Calculated properties

PbZrO₃ (P4mm, No. 99), (001) biaxial strain, ε = -1.5% by LDA -> atomic volume 14 Å3/atom [expt.: unstrained PbZrO3 (Pbam): volume 14.27 Å³/atom (100 K, diffraction)]
ordered Sn₀.₅Si₀.₅O₂ (Cmmm, No. 65), [100], [001] shear strain component = +1.8% by PBE -> calculated bandgap 1.8 eV
Sc₂SeTe₂, 2D sheet, uniaxial ΔL/L0 = -1.2% along the in-plane direction orthogonal to a shortest lattice vector by MACE-MPA-0 (machine-learned potential) -> ΔE vs. the undeformed cell 0.882 meV/atom, 2D uniaxial stress σ (positive in tension) -0.833 N/m
Sn₃GeSi₂N₈ (Pm, No. 6), (001) biaxial strain, ε = +2% by PET-OMAD-S+D3(BJ) (machine-learned potential) -> atomic volume 13 Å3/atom
GeSi₃C₃Sn (R3m, No. 160) by PBEsol -> lattice parameter a 3.335 Å, unit-cell edge length c 34.52 Å, crystallographic density Dx 4.668 g/cc, mean nearest-neighbor separation 1.981 Å, minimum first-shell distance around Sn 2.101 Å, longest Sn–X distance (X = first-shell neighbor) 2.228 Å
hexagonal GeSb₄Te₇, (0001) biaxial strain, ε = -0.5% by rev-vdW-DF2 -> ΔE vs. the undeformed cell 0.354 meV/atom, average of the two in-plane principal stresses (tension taken as positive) -0.360 GPa
eta-Hf₃N₂, uniaxially strained by -1% along [0001] by PW91 -> density of states within about 0.2 eV of the Fermi energy 0.308 states/eV per atom
Ti2CuAl (Pmmm) by PBE -> crystallographic density Dx 5.061 g/cc, mean nearest-neighbor separation 2.659 Å, lattice parameter a 2.908 Å, unit-cell parameter b 3.914 Å, unit-cell edge length c 5.368 Å, average of the 12 shortest interatomic distances from the Ti site 2.788 Å
PtGe (F4̄3m, No. 216) by SevenNet-0 (machine-learned potential) -> elastic tensor component C11 64.28 GPa, elastic tensor component C12 89.31 GPa, elastic tensor component C44 -18.16 GPa
Fe₄Co₅Pt (Cmmm, No. 65), +1% strain along the [001] axis, no transverse cell relaxation by EAM (force field) -> ΔE vs. the undeformed cell 1.146 meV/atom, tension-positive uniaxial stress 3.141 GPa
Mn2PbO4 (Ama2) by PBE+U -> largest atomic spin magnetic moment 3.940 μB
Co2Ag3Ru (P2/m) by PBEsol -> magnetic moment per atom 0.7 μB per atom